Pt$_{7}$ZnCu (No. 149); HSE06 hybrid DFT; average volume per atom 14.6 Å3/atom
Y2Fe2Ga (P2/m); r2SCAN meta-GGA; average volume per atom 19.2 Å3/atom
KTaO$_{3}$ (No. 148); DFT (PBEsol); average volume per atom 15.1 Å3/atom; vs experiment: KTaO3 (Pm-3m): volume = 12.69 Å³/atom (298 K, diffraction)
Sr$_{2}$YSbO$_{6}$ (No. 148); HSE06 hybrid DFT; average volume per atom 14.0 Å3/atom